Ba2LaBiO6 in C2/m
functional: r2SCAN+rVV10
net moment: 0.00 μB/atom

O8 Pb2 Ti3 in #12
functional: HSE06+D3
energy of formation: -2.55 eV/atom

Ge1 H2 La2 in #139, neutral La-site vacancy (VLa)
functional: DFT-r2SCAN
change of the net moment by a vacancy: 0.00 μB

Bi4 Sb2 Zn3 (111) in #2
functional: DFT-PBEsol
surface energy: 0.41 J/m2

CdAl2Se4 (cadmium aluminum selenide) in #227, neutral Se-site vacancy (VSe), Se-rich chemical potentials
functional: r2SCAN+rVV10
defect formation energy: 3.02 eV

Ge5 Rh3 U2 in #36
functional: DFT-r2SCAN
density: 10.72 g/cm³
energy above competing phases: 25 meV/atom
cohesive energy: 5.27 eV/atom
states at Fermi level: 0.43 per eV per atom

Ag1 As1 In2 Se2 (001) in #119
functional: r2SCAN+rVV10
surface energy: 0.32 J/m2

Mo1 Ru2 (311) in #63, sites: 2
functional: the study of adsorption in the RPA (on RPBE's orbitals and structures)
energy of CO on one atom less that at its best other site, in the RPA: 0.42 eV

Ga2 La1 Pd2 (103) in #129
functional: DFT-r2SCAN
surface energy: 1.14 J/m2

Co7 Si16 Zn1 in #225
functional: DFT-r2SCAN
bulk modulus: 182 GPa

Bi1 C3 Co1 O3 in #141
functional: r2SCAN+rVV10
volume: 16.6 Å³/atom
measured: volume = 17.93 Å³/atom (diffraction)

F48 Ga8 Rh1 Ta7 in #1
functional: DFT-HSE06
calculated least direct gap: 3.48 eV

LiPt3 in Pm-3m, (221) surface
functional: DFT-r2SCAN
surface energy: 1.75 J/m2

Fe3 Ni4 in #139
functional: DFT-r2SCAN
energy of formation: -0.03 eV/atom

Au1 Ba1 Sn3 (112) in #107
functional: RPBE
adsorption energy of H by RPBE: 0.29 eV
adsorption energy of OH by RPBE: -0.24 eV
adsorption energy of H less that of OH by RPBE: 0.53 eV

Al2 As1 Bi1 in #115
functional: r2SCAN+rVV10
shear modulus: 34 GPa
Young's modulus: 85 GPa

Bi1 Lu3 Se2 in #164
functional: r2SCAN+rVV10
density: 10.24 g/cm³
energy above competing phases: 43 meV/atom
cohesive energy: 5.11 eV/atom
states at Fermi level: 0.37 per eV per atom

Ba1 O3 Zn2 in #36
functional: G₀W₀@r2SCAN
calculated excess of the least direct gap over the band gap by G0W0, before the exciton: 0.00 eV

normal spinel cobalt gallate
functional: r2SCAN+U+rVV10
bulk modulus: 201 GPa

Hg4 S2 Se1 Te1 in #121
functional: r2SCAN+rVV10
volume: 28.6 Å³/atom

ZrGe2 (zirconium digermanide) in #63
functional: r2SCAN, with the LDA for the positron
positron lifetime in the perfect crystal: 154 ps

Cu1 Na2 P1 in #63
functional: DFT-r2SCAN
net moment: 0.00 μB/atom

As1 Ge1 Se1 in #52
functional: r2SCAN+D4
net moment: 0.00 μB/atom

Al15 Bi1 Se8 Si8 in #5
functional: r2SCANh
net moment: 0.00 μB/atom

Bi1 O1 S1 (101) in #64
functional: r2SCAN+rVV10
surface energy: 0.51 J/m2

Al72 N24 O71 Po1 in #8
functional: DFT-r2SCAN
volume: 9.2 Å³/atom

Ba2Si (dibarium silicide) in #62, (001) slab
functional: RPBE
adsorption energy of N by RPBE: -0.63 eV

double perovskite Ba2CaMoO6 (110)
functional: DFT-r2SCAN
ionization energy: 5.11 eV

Nb3 Te1 in #223
functional: DFT-r2SCAN
density: 9.22 g/cm³
energy above competing phases: 29 meV/atom
cohesive energy: 5.62 eV/atom
states at Fermi level: 0.51 per eV per atom

Ga2 N1 Ti3 in #213, H interstitial (H(i))
functional: DFT-r2SCAN
binding energy of one added H atom: 0.03 eV
volume that one added H atom takes up: 2.5 Å³
change of the cell's net moment with one H atom added: 0.00 μB

La3 Sb1 Se6 (110) in #36
functional: the study of adsorption in HSE06+D4 (starting from r2SCAN+rVV10's structures)
adsorption energy of H by HSE06+D4: 0.78 eV

Cd1 Cs1 Lu1 Te3 in #63
functional: G₀W₀@r2SCAN
calculated band gap by G0W0: 2.81 eV